First-principles data

Task: estimate the r²SCAN result for MnRu3 intermetallic in R-3m, no. 166 (fixed MnFe3 cell).
Answer: computed band gap 0.00 eV

Q: What does WC give for ZrCoBi intermetallic in F-43m, no. 216?
A: The formation energy is -0.40 eV/atom.

In experiments on PbFCl (P4/nmm), the band gap is 5.2 eV (single crystal, reflection spectroscopy).
Task: estimate the PBE0 result for matlockite (PbFCl).
Answer: computed band gap 5.26 eV

Task: estimate the PBE result for ScSb3Se3Te3 in Cm (at 3 GPa) (remark: doubtful: the gap is so narrow that the bands may be inverted).
Answer: hole mass (harmonic mean over directions) 0.170 m_e